First-principles data

Calculations on NaAcS2 [R-3m] with HSE06 yield a calculated min. direct gap of 3.96 eV. Calculations on Tl2HgGeTe4 [I-42m] with HSE06 yield a calculated min. direct gap of 0.69 eV. Calculations on stannite-type CuZn2InSe4 with HSE06 yield a calculated min. direct gap of 1.48 eV. Calculations on NaSbF6 [Fm-3m] with HSE06 yield a calculated min. direct gap of 7.71 eV. Calculations on calcite-type ScBO3 [R-3c] with r2SCAN+rVV10 yield a calculated min. direct gap of 4.84 eV. Calculations on vacancy-ordered double perovskite Rb2TeCl6 [Fm-3m] with HSE06 yield a calculated min. direct gap of 3.45 eV. With HSE06, we obtain for Ruddlesden–Popper K2SrTa2O7 a calculated min. direct gap of 4.10 eV. Calculations on AcN [P6_3mc] with r2SCANh yield a calculated min. direct gap of 1.54 eV and a density ρ of 8.05 g/cm³. With r2SCAN, we obtain for SrBi2O6 [P-31m] a calculated min. direct gap of 2.00 eV. Calculations on YZnAsO [P4/nmm] with HSE06 yield a calculated min. direct gap of 1.81 eV. In the lab, YZnAsO (P4/nmm) shows a band gap of 1.9 eV (optical). Calculations on ordered MgSe0.5S0.5 [R-3m] with HSE06 yield a calculated min. direct gap of 3.74 eV. With HSE06, we obtain for Li3RhH4 [Cmcm] a calculated min. direct gap of 1.15 eV.